DFT results

Crystal & Space group & System & experiment & Theory & Remark & Result \\
\hline
WTiO₄ & No. 65 & +3.6% uniaxial strain parallel to [100] & - & DFT (PBE) & - & lattice parameter a 6.926 Å; b lattice parameter 6.942 Å; c-axis length 2.831 Å; calculated density 7.215 g cm⁻³; mean nearest-neighbour (NN) spacing 2.017 Å; minimum first-shell distance around O 2.014 Å \\
α-europium(II) metaborate & - & - & a = 12.063 Å (powder XRD, on the paper's own axes) & PBE+U & - & lattice parameter a 12.12 Å; b lattice parameter 4.389 Å; c-axis length 6.761 Å \\
YInN₂ & No. 129 & - & - & DFT (PBE) & - & lattice parameter a 3.443 Å; c-axis length 9.420 Å; calculated density 6.893 g cm⁻³; mean nearest-neighbour (NN) spacing 2.308 Å; minimum first-shell distance around In 2.247 Å; maximum distance from In to its first-shell neighbors 2.435 Å \\
Cr₃SiO₈ & No. 47 & +1.6% uniaxial strain parallel to [001] & - & DFT (PBE) & - & lattice parameter a 2.837 Å; b lattice parameter 6.239 Å; c-axis length 6.365 Å; calculated density 4.600 g cm⁻³; mean nearest-neighbour (NN) spacing 1.868 Å; minimum first-shell distance around O 1.836 Å \\
Sc₂HfGeO₇ & No. 8 & 5 GPa & - & DFT (PBE) & - & lattice parameter a 25.80 Å; b lattice parameter 3.319 Å; c-axis length 6.015 Å; calculated density 5.976 g cm⁻³; mean nearest-neighbour (NN) spacing 1.931 Å; first-shell ⟨d⟩ at the Sc site 2.291 Å \\
iron palladium & No. 221 & 4.5 GPa & - & DFT (PBEsol) & not the ground state & lattice parameter a 2.977 Å; calculated density 10.21 g cm⁻³; mean nearest-neighbour (NN) spacing 2.578 Å; minimum first-shell distance around Fe 2.578 Å; maximum distance from Fe to its first-shell neighbors 2.578 Å; relative change in volume ΔV/V0 -2.269 % \\
Bi₃SbSeTe₅ & No. 8 & - & - & DFT (PBEsol) & - & lattice parameter a 20.19 Å; b lattice parameter 4.306 Å; c-axis length 7.470 Å; calculated density 7.548 g cm⁻³; mean nearest-neighbour (NN) spacing 3.008 Å; conventional-cell β 96.80 degrees \\
MgY₄Co & No. 216 & - & - & DFT (PBE) & - & lattice parameter a 13.60 Å \\
CuPt-ordered GaAlAs2 & R3m & +1% biaxial strain in the (0001) plane & - & DFT (PBE) & - & lattice parameter a 4.101 Å; c-axis length 19.79 Å; calculated density 4.262 g cm⁻³; mean nearest-neighbour (NN) spacing 2.489 Å; minimum first-shell distance around As 2.484 Å; maximum distance from As to its first-shell neighbors 2.507 Å \\
CuAu-ordered Ga2SbAs & P-4m2 & - & - & DFT (PBEsol) & - & lattice parameter a 4.167 Å; c-axis length 5.889 Å; calculated density 5.458 g cm⁻³; mean nearest-neighbour (NN) spacing 2.523 Å \\
PbCaHfSnO₆ & No. 216 & - & - & DFT (PBEsol) & - & lattice parameter a 8.132 Å; calculated density 7.910 g cm⁻³; mean nearest-neighbour (NN) spacing 2.201 Å \\
La2RuAlO6 & I4/m & - & - & DFT (PBEsol) & - & lattice parameter a 5.412 Å; c-axis length 7.809 Å; calculated density 7.286 g cm⁻³; mean nearest-neighbour (NN) spacing 2.015 Å \\
Pb₂ZrSnO₆ & No. 25 & - & - & DFT (PBEsol) & - & lattice parameter a 4.126 Å; b lattice parameter 5.797 Å; c-axis length 5.902 Å; calculated density 8.472 g cm⁻³; mean nearest-neighbour (NN) spacing 2.105 Å \\
Ti₃MoN₂ & No. 44 & - & - & r2SCAN meta-GGA & - & lattice parameter a 4.170 Å; b lattice parameter 4.175 Å; c-axis length 8.593 Å; calculated density 5.940 g cm⁻³; mean nearest-neighbour (NN) spacing 2.026 Å; minimum first-shell distance around N 1.983 Å \\
rock-salt scandium monoarsenide & No. 225 & - & a = 5.487 Å (NaCl type) & DFT (PBEsol) & - & lattice parameter a 5.412 Å; calculated density 5.022 g cm⁻³; mean nearest-neighbour (NN) spacing 2.706 Å; d_min(Sc–any atom) 2.706 Å \\
Ti3Ta2NbC6 & P3m1 & +1.6% biaxial strain in the (0001) plane & - & DFT (PBEsol) & - & lattice parameter a 3.146 Å; c-axis length 14.97 Å; calculated density 8.674 g cm⁻³; mean nearest-neighbour (NN) spacing 2.197 Å; minimum first-shell distance around Nb 2.216 Å; maximum distance from Nb to its first-shell neighbors 2.221 Å \\